First-principles data

formula & symmetry & system & measured & theory & remark & result \\
\hline
Al2SeS & P63mc & - & - & r²SCAN+D3(BJ) & doubtful: it includes the strain energy of another functional's geometry & E_f -0.93 eV atom⁻¹ \\
high quartz (silicon(IV) oxide) & - & - & transverse speed of sound 4.015 km/s (β-quartz, single crystal, 1000 K, Hill average from single-crystal constants, resonance); SiO2 (amorphous): Debye temperature 494 K (from elastic constants, Spectrosil fused silica, sound velocities) & PBE & - & polycrystalline transverse sound velocity 3.541 km s⁻¹; Debye temperature from elastic wave velocities 494.7 K \\
cubic disilver oxide & - & - & highest zone-centre phonon 540 cm⁻¹ (powder, 300 K, far-infrared absorption) & PBEsol & without LO-TO splitting & top zone-centre optical mode 566 1/cm \\
Ti2NbHf3C6 & C2/m & +0.5% biaxial strain parallel to (001) & - & PBE & - & maximum distance from Ti to its first-shell neighbors 2.247 angstrom; out-of-plane strain normal to (001) -0.267 % \\
InKSe2 & I-42d & +1% biaxial strain parallel to (001) & InKSe2 (C2/c): optical gap 2.71 eV (at an unstated temperature, from a Tauc plot of absorption, on a film) & PBE & - & computed E_gap 1.33 eV \\
V3Cr4KO12 & R-3 & - & - & PBE+U & - & E_f -2.23 eV atom⁻¹ \\
Mo2NbTaSe8 & - & free-standing 2D crystal & - & GFN1-xTB (tight binding) & - & density of states within about 0.2 eV of the Fermi energy 0.650 states/eV per atom \\
NbCuO3 & R-3c & - & - & RPBE & doubtful: it includes the strain energy of another functional's geometry & E_f -1.73 eV atom⁻¹ \\
V4Se3Te5 & P3m1 & - & - & rev-vdW-DF2 & - & E_f -0.44 eV atom⁻¹ \\
SnGe3O8 & Cmmm & uniaxial strain ε = -2.4% along [010] & - & PBEsol & - & maximum distance from Ge to its first-shell neighbors 1.918 angstrom; ⟨ε⊥⟩ 0.268 % \\
TiIn2MgS6 & R3 & - & - & AM05 & doubtful: it includes the strain energy of another functional's geometry & E_f -0.88 eV atom⁻¹ \\
CaCdMg2Se4 & Cm & +3% biaxial strain parallel to (001) & - & SevenNet-l3i5 (machine-learned potential) & - & volume per atom 30.4 Å3/atom \\
Sr2Pd2Zn & C2/c & - & - & r²SCAN & - & volume per atom 24.0 Å3/atom \\
Ca3SiSe & P3m1 & - & - & r²SCAN+SOC & - & volume per atom 28.7 Å3/atom \\
Sr4GeBr4 & P-43m & - & - & LDA & without LO-TO splitting & top zone-centre optical mode 164 1/cm \\
Au4V & I4/m & +1.2% biaxial strain parallel to (110) & unstrained Au4V (I4/m): ordered moment 1 μB (for V, pulsed-field magnetization) & PBEsol & - & density of states within about 0.2 eV of the Fermi energy 0.985 states/eV per atom; spin polarisation in the vicinity of the Fermi level 68.41 %; max. atomic spin moment ms 1.896 Bohr magnetons \\
ReMoSe4 & - & free-standing 2D crystal, +0.75% in-plane biaxial strain & - & r²SCAN & - & electron work function 4.46 eV \\
Ba2SnTiO6 & P4/mmm & - & - & PBEsol & - & computed E_gap 1.79 eV \\
wurtzite ZnO & P63mc & -3% biaxial strain in the (0001) plane & - & PET-MAD-S 1.6 (machine-learned potential) & - & lowest optical-branch frequency at the BZ center (negative for an imaginary mode) 82.68 1/cm \\
Sn2CaPbO6 & P4/mmm & - & - & PW91 & - & me* 0.23 m_0 \\
Pt2Co3Mn3 & P4mm & - & - & PET-OMat-S (machine-learned potential) & not the ground state & bulk modulus B0 149 GPa \\
ZnSnO3 & R32 & - & - & PBEsol+D3 & - & me* 0.18 m_0 \\
HfZrTi2N4 & Pmmm & +2.4% biaxial strain in the (100) plane & - & PBEsol & - & density of states within about 0.2 eV of the Fermi energy 0.419 states/eV per atom; strain energy per atom 20.88 meV per atom; average in-plane normal stress (+ tensile, − compressive) 12.76 GPa \\
Mo3TaSe8 & Imm2 & - & - & PBE+D3(BJ) & doubtful & density of states within about 0.4 eV of the Fermi energy 0.271 states/eV per atom \\